At the r2SCAN+SOC level, fluorite-type PtGa2 (remark: not checked against measurements; the phonons aren't converged) shows an electron-phonon coupling parameter of 0.681, an electron–phonon transport coupling parameter of 0.656 and an ω_ln (log-averaged phonon frequency) of 9.00 meV. At the r2SCAN+SOC level, D023 Al3Zr in I4/mmm (D023 structure) (remark: not checked against measurements) shows an electron-phonon coupling parameter of 0.184, a transport e-ph coupling strength in the a direction, λ_tr,a of 0.196, a λ_tr along the c axis of 0.203 and an ω_ln (log-averaged phonon frequency) of 26.5 meV. At the RPBE level, C49 ZrSi2 (remark: not checked against measurements) shows an electron-phonon coupling parameter of 0.218, a transport e-ph coupling strength in the a direction, λ_tr,a of 0.216, a b-axis transport EPC constant of 0.221, a λ_tr along the c axis of 0.213 and an ω_ln (log-averaged phonon frequency) of 26.3 meV. At the RPBE level, orthorhombic Mo2CoB2 in Immm (remark: not checked against measurements) shows an electron-phonon coupling parameter of 0.310, a transport e-ph coupling strength in the a direction, λ_tr,a of 0.331, a b-axis transport EPC constant of 0.354, a λ_tr along the c axis of 0.342 and an ω_ln (log-averaged phonon frequency) of 30.1 meV. According to r2SCAN, AlB2-type MgB2 in P6/mmm (remark: not checked against measurements) has an electron-phonon coupling parameter of 0.677, a transport e-ph coupling strength in the a direction, λ_tr,a of 0.621, a λ_tr along the c axis of 0.437 and an ω_ln (log-averaged phonon frequency) of 61.3 meV. Experimentally, it has an electron–phonon coupling constant of 0.9 (by McMillan's formula, from measured Tc and average phonon energy, mu* = 0.1 assumed). At the r2SCAN level, NaTl-type LiZn in Fd-3m (remark: not checked against measurements) shows an electron-phonon coupling parameter of 0.444, an electron–phonon transport coupling parameter of 0.435 and an ω_ln (log-averaged phonon frequency) of 16.8 meV. At the RPBE level, cubic RhBe in Pm-3m (remark: not checked against measurements) shows an electron-phonon coupling parameter of 0.357, an electron–phonon transport coupling parameter of 0.474 and an ω_ln (log-averaged phonon frequency) of 21.3 meV. According to r2SCAN, NbRh3 in P63/mmc (remark: not checked against measurements) has an electron-phonon coupling parameter of 0.292, a transport e-ph coupling strength in the a direction, λ_tr,a of 0.282, a λ_tr along the c axis of 0.297 and an ω_ln (log-averaged phonon frequency) of 21.2 meV. According to PBEsol, orthorhombic NbRh in Pmma (remark: not checked against measurements; the lattice has imaginary phonons at 295 K in one or more functionals) has an electron-phonon coupling parameter of 0.927, a transport e-ph coupling strength in the a direction, λ_tr,a of 0.880, a b-axis transport EPC constant of 1.17, a λ_tr along the c axis of 0.789 and an ω_ln (log-averaged phonon frequency) of 12.3 meV. At the r2SCAN+SOC level, hexagonal NbAu2 in P6/mmm (remark: not checked against measurements; the phonons aren't converged; the lattice has imaginary phonons at 295 K in one or more functionals) shows an electron-phonon coupling parameter of 0.488, a transport e-ph coupling strength in the a direction, λ_tr,a of 0.237, a λ_tr along the c axis of 1.73 and an ω_ln (log-averaged phonon frequency) of 8.74 meV. At the PBEsol level, AuCu3-type YSn3 (remark: not checked against measurements; the phonons aren't converged) shows an electron-phonon coupling parameter of 0.994, an electron–phonon transport coupling parameter of 1.03 and an ω_ln (log-averaged phonon frequency) of 8.16 meV. According to r2SCAN+SOC, monoclinic Al8Mo3 in C2/m (remark: not checked against measurements; it has a gap in HSE06, so may be no metal) has an electron-phonon coupling parameter of 0.0700, a transport electron–phonon coupling strength λ_tr^xx, x along a of 0.0575, a transport electron–phonon coupling strength λ_tr^yy, y along b of 0.0574, a zz element of the transport electron-phonon coupling tensor λ_tr of 0.0551 and an ω_ln (log-averaged phonon frequency) of 29.1 meV. According to r2SCAN+SOC, B2 OsAl (remark: not checked against measurements) has an electron-phonon coupling parameter of 0.456, an electron–phonon transport coupling parameter of 0.444 and an ω_ln (log-averaged phonon frequency) of 15.4 meV. At the RPBE level, rhombohedral Y2Rh3Ge in R-3m (remark: not checked against measurements) shows an electron-phonon coupling parameter of 0.458, a transport e-ph coupling strength in the a direction, λ_tr,a of 0.433, a λ_tr along the c axis of 0.469 and an ω_ln (log-averaged phonon frequency) of 12.6 meV. According to r2SCAN+SOC, alpha-ThSi2-type LaSi2 (remark: not checked against measurements) has an electron-phonon coupling parameter of 0.544, a transport e-ph coupling strength in the a direction, λ_tr,a of 0.541, a λ_tr along the c axis of 0.513 and an ω_ln (log-averaged phonon frequency) of 19.9 meV. According to RPBE, B33 ZrAl (remark: not checked against measurements) has an electron-phonon coupling parameter of 0.475, a transport e-ph coupling strength in the a direction, λ_tr,a of 0.657, a b-axis transport EPC constant of 0.494, a λ_tr along the c axis of 0.483 and an ω_ln (log-averaged phonon frequency) of 15.1 meV. According to RPBE, Mg2Rh in I4/mmm (remark: not checked against measurements) has an electron-phonon coupling parameter of 0.167, a transport e-ph coupling strength in the a direction, λ_tr,a of 0.161, a λ_tr along the c axis of 0.176 and an ω_ln (log-averaged phonon frequency) of 15.5 meV. At the PBEsol level, Ni3Sn in Pmmn (with the a axis shorter than b) (remark: not checked against measurements) shows an electron-phonon coupling parameter of 0.133, a transport e-ph coupling strength in the a direction, λ_tr,a of 0.136, a b-axis transport EPC constant of 0.133, a λ_tr along the c axis of 0.136 and an ω_ln (log-averaged phonon frequency) of 18.2 meV. According to r2SCAN, beta1-NiZn in P4/mmm (remark: not checked against measurements) has an electron-phonon coupling parameter of 0.126, a transport e-ph coupling strength in the a direction, λ_tr,a of 0.137, a λ_tr along the c axis of 0.157 and an ω_ln (log-averaged phonon frequency) of 16.5 meV. According to r2SCAN, cubic ScNi2Ga in Fm-3m (remark: not checked against measurements; the phonons aren't converged) has an electron-phonon coupling parameter of 0.496, an electron–phonon transport coupling parameter of 0.588 and an ω_ln (log-averaged phonon frequency) of 11.0 meV. At the PBEsol level, orthorhombic YPd in Cmcm (remark: not checked against measurements) shows an electron-phonon coupling parameter of 0.265, a transport e-ph coupling strength in the a direction, λ_tr,a of 0.275, a b-axis transport EPC constant of 0.275, a λ_tr along the c axis of 0.273 and an ω_ln (log-averaged phonon frequency) of 11.1 meV. At the r2SCAN level, tetragonal Pd5ZnP in P4/mmm (remark: not checked against measurements) shows an electron-phonon coupling parameter of 0.225, a transport e-ph coupling strength in the a direction, λ_tr,a of 0.232, a λ_tr along the c axis of 0.244 and an ω_ln (log-averaged phonon frequency) of 13.1 meV. According to r2SCAN+SOC, Sc2RuIn in P4/mmm (remark: not checked against measurements) has an electron-phonon coupling parameter of 0.208, a transport e-ph coupling strength in the a direction, λ_tr,a of 0.234, a λ_tr along the c axis of 0.221 and an ω_ln (log-averaged phonon frequency) of 15.8 meV. At the r2SCAN+SOC level, half-Heusler MgPtSb in F-43m (remark: not checked against measurements) shows an electron-phonon coupling parameter of 0.366, an electron–phonon transport coupling parameter of 0.361 and an ω_ln (log-averaged phonon frequency) of 12.4 meV. According to r2SCAN, H-phase Ti2AlC (remark: not checked against measurements) has an electron-phonon coupling parameter of 0.161, a transport e-ph coupling strength in the a direction, λ_tr,a of 0.183, a λ_tr along the c axis of 0.163 and an ω_ln (log-averaged phonon frequency) of 35.2 meV. At the r2SCAN+SOC level, φ-AgIn2 in I4/mcm (remark: not checked against measurements) shows an electron-phonon coupling parameter of 0.822, a transport e-ph coupling strength in the a direction, λ_tr,a of 0.755, a λ_tr along the c axis of 0.792 and an ω_ln (log-averaged phonon frequency) of 6.88 meV. According to r2SCAN+SOC, o-ScRuSi (remark: not checked against measurements) has an electron-phonon coupling parameter of 0.670, a transport e-ph coupling strength in the a direction, λ_tr,a of 0.679, a b-axis transport EPC constant of 0.701, a λ_tr along the c axis of 0.694 and an ω_ln (log-averaged phonon frequency) of 19.1 meV. At the RPBE level, hexagonal AlB2 in P6/mmm (remark: not checked against measurements) shows an electron-phonon coupling parameter of 0.451, a transport e-ph coupling strength in the a direction, λ_tr,a of 0.389, a λ_tr along the c axis of 0.512 and an ω_ln (log-averaged phonon frequency) of 45.4 meV. At the PBEsol level, CsCl-type PdIn (remark: not checked against measurements) shows an electron-phonon coupling parameter of 0.547, an electron–phonon transport coupling parameter of 0.679 and an ω_ln (log-averaged phonon frequency) of 8.28 meV. According to r2SCAN, hexagonal NbB2 (remark: not checked against measurements) has an electron-phonon coupling parameter of 0.810, a transport e-ph coupling strength in the a direction, λ_tr,a of 0.771, a λ_tr along the c axis of 0.822 and an ω_ln (log-averaged phonon frequency) of 29.9 meV. Measurements on it find an electron–phonon coupling constant of 0.36 (polycrystal, by McMillan's formula, McMillan formula from calorimetric Tc and Debye temperature). According to RPBE, tetragonal LuPd2Si2 in I4/mmm (remark: not checked against measurements) has an electron-phonon coupling parameter of 0.413, a transport e-ph coupling strength in the a direction, λ_tr,a of 0.466, a λ_tr along the c axis of 0.410 and an ω_ln (log-averaged phonon frequency) of 14.2 meV. According to PBEsol, cubic ScNi in Pm-3m (remark: not checked against measurements) has an electron-phonon coupling parameter of 0.262, an electron–phonon transport coupling parameter of 0.308 and an ω_ln (log-averaged phonon frequency) of 15.3 meV.